crystal  space group  system  theory  remark  calculated bandgap [eV]  expt.
Mg₂PtAg₃O₆  -  (010) film, approximately 14 Å in thickness, {11-20}-oriented in the parent hexagonal frame, barium in place of the outermost magnesium  DFT-HSE06  -  0.00  -
monoclinic ordered Mn₂Ga₀.₅Al₂.₅  C2/m  (1 0 0) surface plane, d_slab = 11.8 Å  BLYP  -  0.00  -
orthorhombic Rh₂Pt  Pnma  -  HSE12s  -  0.00  -
triclinic Y₂Sc₄As₃Te₃  P-1  -  WC  -  0.00  -
tetragonal MgZrN₂  I4₁/amd  (1 0 1) surface plane, d_slab = 12.0 Å  DFT-r2SCAN  -  1.63  -
monoclinic Cu₂ZnSiS₃Te  Cm  (0 1 0) surface plane, d_slab = 11.3 Å  DFT (LDA)  -  1.69  -
monoclinic Y₂CuAl₃  Cm  (0 1 0) surface plane, d_slab = 4.4 Å  DFT-HSE06  -  0.00  -
Tl2Te3  C2/c  (010) surface, 6.5 Å film  DFT-HSE06  -  1.19  bulk Tl2Te3 (C2/c): band gap = 0.7 eV (single crystal, conductivity and Hall effect)
hexagonal Ti₄GaC₂Se  P-6m2  (11-20) surface plane, d_slab = 6.3 Å  DFT-HSE06  -  0.00  -
orthorhombic CrCo₂  Cmcm  -  DFT-r2SCAN  -  0.00  -
monoclinic Mg₂Ge₃O₈  C2/m  -  evGW0@r2SCAN  -  6.45  -
orthorhombic CsRb₃Ge₂Cl₆Br₂  Amm2  -  rSCAN  -  1.85  -
Cu2ZnIn2SeS4  Cm  -  r2SCAN+D4  doubtful: the gap is so narrow that the bands may be crossed or inverted  0.14  -
tetragonal Ti₂TaNi₂Al₅  P4/mbm  (1 0 0) surface plane, d_slab = 12.9 Å  HSE12s  -  0.00  -
Cs2K3CuBi2  R3m  -  r2SCANh  -  1.19  -
MnHfF6  R-3  (10-10) surface, 6.7 Å film  HISS  -  6.73  -
Fe7Co2  P-3m1  -  HSE03  -  0.00  -
monoclinic ReFe₂Al₃  P2/m  -  PBEsol+DMFT  -  0.00  -
tetragonal RuRh₃  I4/mmm  (1 0 0) surface plane, d_slab = 9.4 Å  vdW-DF3-opt2  -  0.00  -
NbV2Ga2  C2/m  (001) surface, 4.8 Å film  PBEsol+DMFT  -  0.00  -
Sc₂NiGa  -  (110) film, slab thickness of about 9 Å, indexed in the ordered cell, Ni atoms nearest the surface replaced with Pd  DFT-r2SCAN  -  0.00  -
MgLaNi2P2  P-3m1  (11-20) surface, 4.0 Å film  PBEsol+DMFT  -  0.00  -
Fe4Rh5Zn  P4/mmm  (101) surface, 11.6 Å film  HISS  -  0.00  -
monoclinic Cd₂Hg₃S₂Se₃  Cm  -  CAM-B3LYP  -  3.20  -